Calculations on tetragonal CsAgO (space group I4/mmm) (in the unit cell of CsAuO) with CAM-B3LYP yield a calculated smallest direct gap of 5.650 eV, a shear modulus (Hill average) of 8.64 GPa, a Young's modulus (Hill average) of 23.14 GPa, an elastic constant C11 of 40.67 GPa, an elastic constant C12 of 17.22 GPa and an elastic constant C13 of 15.48 GPa.
With DFT-r2SCAN, we obtain for cubic manganese aluminum (space group Pm-3m) a volume of 13.9 Å³/atom.
With DFT-PBEsol, we obtain for trigonal Cd₃MgS₃Te (space group P3m1) (at p = 4 GPa) (remark: doubtful: the gap is so narrow that the bands may be inverted) a hole mass (harmonic mean over directions) of 0.241 m_e.
With PET-MAD-S 1.6 (machine-learned potential), we obtain for orthorhombic Sc₇Ge₂Te₂ (space group Imm2) a bulk modulus of 72 GPa.
Calculations on cubic TiNiAgAl (space group F-43m) with DFT-r2SCAN yield a volume of 14.3 Å³/atom.
Calculations on orthorhombic CdZn₄S₂Se₃ (space group Imm2) (-3% isotropic strain within the (100) plane) with DFT-HSE06 yield a longest distance from Se to its first shell of neighbours of 2.597 Å and a strain normal to the (100) plane of 2.558 %.
With DFT-PBEsol, we obtain for tetragonal Ti₂Co₃Ni₂Al₃ (space group P4mm) (uniaxial [100] strain of +1.5%) a density of states within about 0.2 eV of the Fermi level of 0.743 states/eV per atom, a spin polarisation near the Fermi level of 0.58 %, a largest spin moment on one atom of 0.531 μB, an energy relative to the unstrained cell of 0.132 meV/atom and a uniaxial stress, positive in tension of 1.458 GPa.
Calculations on trigonal HgGe₃C₂ (space group P3m1) with DFT-HSE06 yield a density of states within about 0.2 eV of the Fermi level of 0.201 states/eV per atom.
With revTPSS, we obtain for YPd5Se (space group P4/mmm) a volume of 16.9 Å³/atom.
With DFT-PBEsol, we obtain for tetragonal K₂SiBr₆ (space group I4/m) (remark: doubtful) a hole mass (harmonic mean over directions) of 1.218 m_e.
With HSEsol, we obtain for rhombohedral WRu₄NiAl₂ (space group R-3m) a calculated band gap of 0.00 eV.
With SOGGA, we obtain for orthorhombic IrRh₂Co₂Ni₃ (space group Fmmm) a density of states within about 0.2 eV of the Fermi level of 1.349 states/eV per atom, a spin polarisation near the Fermi level of -28.32 % and a largest spin moment on one atom of 1.566 μB.
Calculations on Si5GeP8 (space group Cc) with DFT-PBEsol yield a mean distance from the P site to its 3 nearest neighbours of 2.272 Å.
With DFT-r2SCAN, we obtain for rhombohedral LaPdCuLi (space group R3m) a volume of 20.1 Å³/atom.
With WC, we obtain for NiAs-type magnesium telluride ([1-100] axis strained by +1%, remaining dimensions unchanged) a calculated smallest direct gap of 1.810 eV. When unstrained MgTe (F-43m) is measured, the band gap is 3.5 eV (quoted in the Experimental column of Table 1).
Calculations on Ba3As2S8 (space group P-3m1) with DFT-r2SCAN (remark: doubtful) yield a hole mass (harmonic mean over directions) of 0.777 m_e.